DFT results

Q: What does DFT (PBEsol) give for In2CuSn3 (space group P6_3/mmc)?
A: The volume is 25 Å³ per atom.

Measurements on AlN (P63mc) find a volume of 10.43 Å³/atom (diffraction).
Task: estimate the MS2 result for 2H-aluminum nitride.
Answer: volume 10 Å³ per atom

Task: estimate the DFT (PBEsol) result for RuWO5 (space group I4mm).
Answer: volume 17 Å³ per atom

Q: What does rev-vdW-DF2 give for CdI2-type cobalt dibromide?
A: The volume is 24 Å³ per atom.

In the lab, unstrained Ti3Ag (P4/mmm) shows a volume of 17.31 Å³/atom (diffraction).
Q: What does PET-OMat-S (machine-learned potential) give for Ti3Ag (space group Pm-3m) (+1% isotropic strain within the (001) plane)?
A: The volume is 17 Å³ per atom.

Q: What does DFT (PBEsol) give for MnCrP2 (space group P-6m2) (at 3 GPa)?
A: The volume is 12 Å³ per atom.

Q: What does DFT (PBEsol) give for Rb2PbCdI6 (space group P4/mmm)?
A: The volume is 45 Å³ per atom.

Q: What does DFT-LDA give for Sn5Ge2Si5 (space group P3m1)?
A: The volume is 25 Å³ per atom.

Q: What does DFT (PBEsol) give for InGaSb2 (space group P3m1) (+1% isotropic strain within the (0001) plane)?
A: The volume is 32 Å³ per atom.

Task: estimate the DFT (PBEsol) result for Co3Zn2O8 (space group P6_3mc) (+1% isotropic strain within the (0001) plane).
Answer: volume 10 Å³ per atom

Q: What does PET-MAD-S 1.6 (machine-learned potential) give for Ba2PdH6 (space group Cmce)?
A: The volume is 14 Å³ per atom.

Experiment gives unstrained NiO (Fm-3m) a volume of 9.12 Å³/atom (diffraction).
Q: What does DFT (PBEsol) give for nickel monoxide (NiO) (space group Fm-3m) (-1% isotropic strain within the (001) plane) (remark: not the ground state)?
A: The volume is 9 Å³ per atom.